{"formula": "c-BAs", "case": "(001) biaxial strain, ε∥ = +3%, ε⊥ = 0", "expt.": "unstrained BAs (zinc blende, F-43m): smallest direct gap 4.12 eV (300 K, spectroscopic ellipsometry)", "xc": "WC", "calculated smallest direct gap [eV]": 2.891}
{"formula": "InCuS2", "sg": "P3m1", "expt.": "InCuS2 (I-42d): band gap 1.55 eV (bulk)", "xc": "PBE0", "calculated smallest direct gap [eV]": 2.318}
{"formula": "GaSb-I", "case": "-1.2% (001) biaxial strain", "expt.": "unstrained GaSb (sphalerite, F-43m): band gap 0.68 eV (298 K)", "xc": "DFT (r2SCAN)", "calculated smallest direct gap [eV]": 0.438}
{"formula": "Al2AsSb", "sg": "P-4m2, #115", "case": "at 1 gigapascals", "xc": "GW (G₀W₀@PBEsol)", "calculated smallest direct gap [eV]": 1.253}
{"formula": "delafossite InAgO2", "case": "at 16 gigapascals", "expt.": "InAgO2 (3-layer polytype, R-3m) at ambient pressure: smallest direct gap 3.0 eV (powder, diffuse reflectance)", "xc": "DFT (LDA)", "calculated smallest direct gap [eV]": 1.305}
{"formula": "InBP2", "sg": "P-4m2, #115", "xc": "DFT-PBE", "remark": "doubtful: the gap is so narrow that the bands may be crossed or inverted", "calculated smallest direct gap [eV]": 0.431}
{"formula": "AlInN2", "sg": "P3m1, #156", "expt.": "Al0.5In0.5N (alloy, wurtzite, P63mc): optical gap 2.56 eV (film, sputtered on sapphire, degenerate n-type 10^20-10^21 cm-3, Burstein-Moss shifted)", "xc": "PW91", "calculated smallest direct gap [eV]": 1.003}
{"formula": "zinc blende BP", "case": "at 20 gigapascals", "expt.": "BP (F-43m): smallest direct gap 4.25 eV (film, photo- and electroreflectance)", "xc": "DFT-PBE", "calculated smallest direct gap [eV]": 3.570}
{"formula": "In2AlN3", "sg": "P3m1", "case": "on the lattice of Ga2AlN3", "xc": "HSE06+D3(BJ)", "calculated smallest direct gap [eV]": 2.014}
{"formula": "Ruddlesden-Popper TiSr2O4", "case": "uniaxial ε_[001] = -1.5%, ε⊥ = 0", "xc": "PBE0", "calculated smallest direct gap [eV]": 4.411}
{"formula": "B4 ZnO", "case": "+3.6% (0001) biaxial strain", "expt.": "unstrained ZnO (P63mc): band gap 3.2 eV (bulk)", "xc": "GLLB-SC", "calculated smallest direct gap [eV]": 2.361}
{"formula": "zinc-blende ZnSe", "sg": "F-43m", "case": "-1.5% biaxial strain in the (001) plane", "expt.": "unstrained ZnSe (cubic, F-43m): band gap 2.67 eV (300 K)", "xc": "AM05", "calculated smallest direct gap [eV]": 1.396}
{"formula": "hexagonal Na3Sb", "expt.": "band gap 1.1 eV (hexagonal, n-type photocathode)", "xc": "DFT-PBEsol", "calculated smallest direct gap [eV]": 0.430}
{"formula": "BeMgSe2", "sg": "P3m1, #156", "xc": "HSE06@PBE", "calculated smallest direct gap [eV]": 3.622}
{"formula": "SiGe", "sg": "R-3m, #166", "xc": "revTPSS", "calculated smallest direct gap [eV]": 0.564}
{"formula": "YNaSe2", "sg": "R-3m, #166", "xc": "HSE06@PBE", "calculated smallest direct gap [eV]": 3.810}
{"formula": "ZnTe", "sg": "F-43m", "expt.": "band gap 2.28 eV (zincblende, 300 K)", "xc": "GW (G₀W₀@PBE)", "calculated smallest direct gap [eV]": 2.281}
{"formula": "half-Heusler PtScSb", "xc": "hybrid DFT (HSE06)", "calculated smallest direct gap [eV]": 1.502}
{"formula": "AlGa2N3", "sg": "P3m1, #156", "case": "-1% (0001) biaxial strain", "expt.": "AlGa2N3 (alloy, P63mc): band gap 4.09 eV (film, photoluminescence peak)", "xc": "PBEsol+D3(BJ)", "calculated smallest direct gap [eV]": 2.465}
{"formula": "Zn2BeS2Se", "sg": "P3m1, #156", "case": "+1.5% (0001) biaxial strain", "xc": "DFT-PBEsol", "calculated smallest direct gap [eV]": 1.930}
{"formula": "NiRb2F6", "sg": "Fm-3m, #225", "xc": "LAK", "calculated smallest direct gap [eV]": 2.699}
{"formula": "Cd2CaP2", "sg": "P-3m1, #164", "case": "(0001) biaxial strain, ε∥ = +2.4%, ε⊥ = 0", "expt.": "unstrained Cd2CaP2 (P-3m1): band gap 1.58 eV (powder, photoluminescence)", "xc": "PBE+D4", "calculated smallest direct gap [eV]": 0.696}
{"formula": "AlGa2As3", "sg": "I-4m2, #119", "case": "+2.25% strain applied along the [100] axis", "xc": "DFT-PBEsol", "calculated smallest direct gap [eV]": 0.653}
{"formula": "GaInN2", "sg": "P-4m2, #115", "expt.": "In0.5Ga0.5N (alloy, wurtzite, P63mc): band gap 1.75 eV (film, 295 K, optical absorption)", "xc": "GW (G₀W₀@PBE)", "calculated smallest direct gap [eV]": 0.917}